{"formula": "Na3VO4", "sg": "P-43m", "xc": "HSE", "calculated band-gap energy [eV]": 5.6}
{"formula": "Li2PtCd2", "sg": "R-3m", "case": "wavelength: 633, thickness: 10", "xc": "r²SCAN", "chroma": 13, "total solar absorptance of a smooth, flat surface [%]": 24, "light transmittance τv for a 10-nm-thick layer [%]": 41, "hyperbolic bandwidth [eV]": 0.00}
{"formula": "PdSi5P4", "sg": "I-4", "xc": "r2SCAN+rVV10", "remark": "without LO-TO splitting", "highest optical phonon frequency at Γ [cm⁻¹]": 515}
{"formula": "NaLi2Sb", "sg": "Fm-3m", "xc": "a calculation of effective masses (r2SCAN on HSE06's structure, without spin-orbit coupling)", "minimum eigenvalue of the hole effective-mass tensor [m0]": 0.42, "maximum eigenvalue of the hole effective-mass tensor [m0]": 0.42, "energy separation between the highest and second-highest valence bands at the VBM k-point [eV]": 0.00, "smallest splitting between the lowest and next conduction bands near the conduction band minimum [eV]": 1.64, "minimum splitting between the top two valence bands near the VBM [eV]": 0.00}
{"formula": "Ni2TiTe2", "sg": "C2/m", "xc": "r2SCAN+rVV10", "theoretical density [g/cc]": 6.92, "E_coh [eV atom⁻¹]": 4.46, "electronic density of states at the Fermi level N(EF) [per eV per atom]": 0.111}
{"formula": "Cs3TlCl4", "sg": "R3m", "xc": "r²SCAN", "theoretical density [g/cc]": 3.75, "energy above the convex hull of competing phases [meV/atom]": 11, "E_coh [eV atom⁻¹]": 3.13}
{"formula": "RbCdIn6", "sg": "P4/mmm", "xc": "r2SCAN+rVV10", "formation energy from the elements [eV atom⁻¹]": -0.2}
{"formula": "LiHoS2", "sg": "R-3m", "xc": "r2SCAN+rVV10, averaged at 300 K", "avg. mh* [m0]": 0.92}
{"formula": "Li2AlCl5", "sg": "P2_1", "xc": "r2SCAN+rVV10", "maximum thickness-mode coupling k_t² for longitudinal bulk acoustic waves [%]": 3.9, "piezoelectric charge coefficient d33 along the direction of its maximum [pC/N]": 13.5, "maximum longitudinal piezoelectric stress coefficient [C m⁻²]": 0.21, "maximum e31,f [C m⁻²]": 0.25, "g33,max [mV m/N]": 254.0, "maximum energy harvesting figure of merit e31,f²/ε [GPa]": 1.3}
{"formula": "BaInAsS", "sg": "Cmc2_1", "xc": "r²SCAN", "volume per atom [A^3/atom]": 30}
{"formula": "delta-Pd2Al3", "xc": "GGA-PBEsol", "minimum eigenvalue of the electron-phonon resistivity tensor ρe-ph at 300 K [uOhm cm]": 5.83, "ρ_max/ρ_min over crystal directions": 1.34, "phonon-limited electrical resistivity at 77 K from the Ziman formula [uOhm cm]": 0.78, "phonon-limited TCR at 300 K [% per K]": 0.384, "Drude relaxation time at 300 K [fs]": 22.6, "Drude plasma frequency ωp from PBEsol [eV]": 5.84}
{"formula": "La5Ru2Bi", "sg": "I4/mcm", "xc": "GGA-PBEsol", "minimum plasma frequency over all directions [eV]": 2.00, "ħω_p (largest principal component) [eV]": 2.40, "r.m.s. velocity on the Fermi surface [10⁵ m/s]": 2.32, "resistivity–mean free path product [10⁻¹⁶ Ω m²]": 24.2, "best-axis ρλ product [10⁻¹⁶ Ω m²]": 22.2, "resistivity scaling figure of merit ρ0 × λ (worst axis) [10⁻¹⁶ Ω m²]": 29.3}
{"formula": "AgPbMgF5", "sg": "Pm", "xc": "r²SCAN", "volume per atom [A^3/atom]": 15}
{"formula": "SrAg4Sb2", "sg": "R-3m", "case": "compare: mixture", "xc": "PBEsol against the same mixture", "PBEsol decomposition energy ΔE_decomp (compound minus competing-phase mixture) [meV/atom]": 10}
{"formula": "LaI2", "sg": "I4/mmm", "measured": "resistivity 60 μΩ cm (298 K)", "xc": "r²SCAN", "electrical resistivity at 300 K [uOhm cm]": 66}
{"formula": "CaSnP2", "sg": "P3m1", "xc": "r²SCAN", "magnetization M [μB/atom]": 0.0}